DFT results

formula & symmetry & case & theory & remark & result & experiment \\
\hline
O$_{2}$Si & Pna2$_{1}$ & (100)-oriented surface, 10.2 Å thick film & rigid-ion Morse (force field) & doubtful & surface energy 1.85 J/m² & O2Si (phase not stated): mean surface energy 0.307 J/m² (silica) \\
Fe & Fm$\bar{3}$m & - & PET-OMat-S (machine-learned potential) & - & longitudinal sound velocity v$_{l}$ (polycrystalline) 5.183 km s⁻¹; transverse elastic wave velocity in the polycrystal 3.334 km s⁻¹; Debye temperature derived from elastic moduli 500.5 K & Fe (Im-3m): longitudinal speed of sound 5920 m/s (acoustic wave velocities), transverse speed of sound 3.26 km/s (polycrystal); Fe (phase not stated): Debye temperature 467 K (calorimetric, approximate high-temperature limit) \\